Computed values

| Compound | Symmetry | System | Functional | Remark | Result | measured |
|---|---|---|---|---|---|---|
| tetragonal Ti4IrAg | P4/mmm, No. 123 | - | DFT-LDA | - | mean atomic volume 15.4 Å³ per atom | - |
| trigonal Cd5HgSe4Te2 | P3m1, No. 156 | +4.5% axial strain along [11-20] at fixed cross-section | MACE-MPA-0+D3(BJ) (machine-learned potential) | without LO-TO splitting | top zone-centre optical mode 174 cm⁻¹ | - |
| monoclinic TeS2 | C2, No. 5 | at p = 1 GPa | r²SCAN+rVV10 | - | maximum first-shell bond length around sulfur 2.075 Å; change in cell volume -5.681 % | - |
| InAl2P2Sb | Cm | - | DFT (PBEsol) | - | B_0 68 GPa | - |
| rhombohedral Ti7TaC4 | R3m, No. 160 | - | GFN1-xTB (tight binding) | - | isotropic shear modulus μ (Hill approximation) 96.32 GPa; polycrystalline Young's modulus (Hill) 249.8 GPa; single-crystal elastic constant C11 332.7 GPa; single-crystal elastic constant C12 144.9 GPa; single-crystal elastic constant C13 132.4 GPa; single-crystal elastic constant C33 361.0 GPa | - |
| cubic MnZrF6 | - | -0.5% (001) biaxial strain | r2SCAN meta-GGA | - | highest spin magnetic moment among all atomic sites 4.429 μ_B; strain energy 0.544 meV per atom; mean in-plane stress σ_∥ (positive = tensile) -1.016 GPa | - |
| monoclinic Cs3RbPd2Se4 | C2, No. 5 | - | DFT-LDA | doubtful: it includes the strain energy of another functional's geometry | E_form -0.92 eV/atom | - |
| hexagonal Zn2C | P6_3/mmc, No. 194 | - | PET-MAD-S 1.6 (machine-learned potential) | - | E_form 0.87 eV/atom | - |
| hexagonal PtAg5 | P-6m2, No. 187 | - | PET-OMat-S (machine-learned potential) | - | single-crystal elastic constant C44 26.23 GPa; ν_H 0.351; polycrystalline longitudinal sound velocity 3.624 km/s; v_t (polycrystal) 1.734 km/s; elastic-constant Debye temperature T_D 224.7 K | - |
| wurtzite MgTe | P6_3mc, No. 186 | uniaxial strain ε = -1% along [11-20] | r2SCAN meta-GGA | without LO-TO splitting | top zone-centre optical mode 266 cm⁻¹ | - |
| rhombohedral GaTe | R-3m, No. 166 | - | DFT-LDA | - | computed direct band gap 0.339 eV | GaTe (P63/mmc): smallest direct gap = 1.45 eV (film, optical transmission) |
| cubic Nb3Ru | Fm-3m, No. 225 | - | DFT (PBEsol) | - | electronic density of states near the Fermi level (within about 0.2 eV) 0.549 states/eV per atom; Fermi-surface average of v_F 5.503 10⁵ m/s | - |